DFT results

LAK run on CaCu2O3 [#59], Rh_Cu defect, with 25% rhodium finished: density of states within about 0.4 eV of the Fermi level = 0.373 states/eV per atom
vdW-DF2 run on MgLa3Bi5 [#193], Ge_Bi defect (8-fold site), 1/20 substitution finished: density of states within about 0.4 eV of the Fermi level = 0.643 states/eV per atom
HSE06 run on (11-20) In4PAs3 surface [#166], film thickness 4.0 Å (remark: doubtful: it includes the strain energy of another functional's geometry) finished: surface energy = 0.4 J/m²
optB86b-vdW run on HfZrTaNbSn2 [#5] finished: density of states within about 0.4 eV of the Fermi level = 0.590 states/eV per atom
optPBE-vdW run on half-Heusler TaCoSn [F-43m], P substituting for Sn, 1 in 8 (remark: doubtful) finished: net spin moment of the cell = 0.368 μB, largest spin moment on one atom = 0.035 μB
mBEEF run on karrooite (magnesium dititanate) [#63] finished: calculated widest gap near the Fermi level = 3.354 eV, calculated gap between filled and empty levels = 3.354 eV [measured: band gap 3.6 eV (298 K)]
r2SCAN run on (100) ScSeS surface [#2], film thickness 11.2 Å finished: surface energy = 0.7 J/m²
SevenNet-l3i5 (machine-learned potential) run on Cu3Au-type Pt3In, Sb_Pt defect, 1/24 substitution finished: substitution energy = 0.7 eV
PBEsol run on Sr2MgIn2 [P4/mbm] finished: lowest optical phonon at the zone centre (negative if imaginary) = 41.35 cm⁻¹
HISS run on MgSc2TaN4 [#10], neutral V_N defect (next to 2 Mg, 3 Sc and 1 Ta), 32-atom supercell finished: density of states within about 0.4 eV of the Fermi level = 0.157 states/eV per atom
PBEsol run on (100) TiTa2Nb2 surface [#12], film thickness 6.7 Å finished: work function = 4.0 eV
SevenNet-0 (machine-learned potential) run on (110) Sc3Co2Pd surface [#123], film thickness 6.7 Å finished: surface energy = 1.3 J/m²
evGW0@r²SCAN run on FeSi-type ruthenium monosilicide [#198], Os_Ru defect, 1/16 substitution finished: calculated widest gap near the Fermi level = 0.419 eV, calculated gap between filled and empty levels = 0.419 eV [measured: undoped RuSi (P213): band gap 0.31 eV (activated resistivity)]
r²SCAN+rVV10 run on CaScSe2 [P4/nmm], (100) surface, 9.9 Å film finished: work function = 2.8 eV
PBEsol run on Nb5Se4 [I4/m], Lu substituting for Nb (12-fold site), 1 in 15 finished: density of states within about 0.4 eV of the Fermi level = 0.573 states/eV per atom
RS-DDH run on GaPO2S2 [#1] finished: calculated widest gap near the Fermi level = 5.228 eV, calculated gap between filled and empty levels = 5.228 eV
PBEsol run on BaSr15 [#123] finished: density of states within about 0.4 eV of the Fermi level = 1.443 states/eV per atom
HSEsol run on Sc2SbS [#160], neutral V_S defect, 28-atom supercell finished: density of states within about 0.4 eV of the Fermi level = 0.474 states/eV per atom
PET-MAD-S 1.6 (machine-learned potential) run on In6CP2 [P-1] finished: volume = 22 Å³ per atom
HSE12s run on Cs2Cu3HfF12 [#166] (remark: not the ground state) finished: calculated gap between filled and empty levels = 6.242 eV, largest spin moment on one atom = 0.884 μB
MACE-MPA-0 (machine-learned potential) run on Sn2TiO4 [P42/mbc] finished: energy of formation = -2.2 eV per atom
HSE06 run on (100) zircon-type EuCrO4 surface, film thickness 7.3 Å finished: largest spin moment on one atom = 6.056 μB
LDA run on TaGe [P213] finished: density of states within about 0.4 eV of the Fermi level = 0.396 states/eV per atom
optPBE-vdW run on AgCu2Sn4, (10-11)-oriented slab, thickness t ≈ 7 Å (ordered-cell indices), In substitution at the outermost Sn sites (remark: doubtful) finished: density of states within about 0.2 eV of the Fermi level = 0.549 states/eV per atom